First-principles data

Crystal, Space group, Case, experiment, Method, Remark, Bulk modulus K [GPa]
MoSiAs, P4/nmm, -, -, PET-MAD-S 1.6 (machine-learned potential), -, 161
AuAg2In, "P3m1, #156", -, -, PET-OMat-S (machine-learned potential), doubtful: it relaxed to a cell whose proportions differ from the given one's by over 8%, 67
KYO2, "R-3m, #166", -, -, PET-OMAD-S (machine-learned potential), -, 84
kotulskite (PdTe), -, -, -, GGA-PBEsol, -, 117
TiSiC2, "R3m, #160", -1% [1-100] uniaxial strain, -, GGA-PBEsol, -, 193
Sc4SN3, "Pm-3m, #221", -, -, PET-OMAD-S (machine-learned potential), -, 165
PtS, "P42/mmc, #131", at a pressure of 7.5 GPa, -, GGA-PBEsol, -, 183
SrAlGeH, "P3m1, #156", -, -, GGA-PBEsol, -, 52
TaIr2Al, "P4/mmm, #123", -, -, MACE-MPA-0 (machine-learned potential), -, 272
Ca3AsCl3, "Pm-3m, #221", -, -, LDA, -, 47
rock-salt MgS, Fm-3m, -, bulk modulus 78.9 GPa, GGA-PBEsol, -, 78
HgTe, "F-43m, #216", -, bulk modulus 43 GPa (zincblende), PET-OMAD-S (machine-learned potential), -, 38
zinc blende ZnS, "F-43m, #216", "(001) biaxial strain, ε = -2%", "unstrained ZnS (zincblende, F-43m): bulk modulus 77 GPa (low-temperature limit)", GGA-PBEsol, -, 86
Hf2TiC2N, "P-3m1, #164", -, -, GGA-PBEsol, -, 264
Al, Fm-3m, -, bulk modulus 70 GPa (typical value), GGA-PBEsol, -, 83
ZrWAl6, "P4/mmm, #123", -, -, GGA-PBEsol, -, 128
K4ZnAs2, "R-3m, #166", -, -, PET-OMAD-S (machine-learned potential), -, 15
ZrNb3C4, "Pm-3m, #221", -, -, GGA-PBEsol, -, 299
Au2InSn, P-6m2, -, -, GGA-PBEsol, -, 91
LiAg3Cl4, "Pm-3m, #221", -, -, GGA-PBEsol, -, 52
ε-TiH2, "I4/mmm, #139", at a pressure of 9 GPa, "TiH2 (I4/mmm): bulk modulus 142 GPa (powder, synchrotron X-ray diffraction to 90 GPa)", PET-OMAD-S (machine-learned potential), -, 173
Li8SeS3, Pm-3m, -, -, GGA-PBEsol, -, 40
hexagonal La2O3, "P-3m1, #164", -, bulk modulus 113 GPa (A-type hexagonal), GGA-PBEsol, -, 124
LaPd2Ga2, "I4/mmm, #139", -, -, PET-OMAD-S (machine-learned potential), doubtful: it relaxed to a cell whose proportions differ from the given one's by over 8%, 93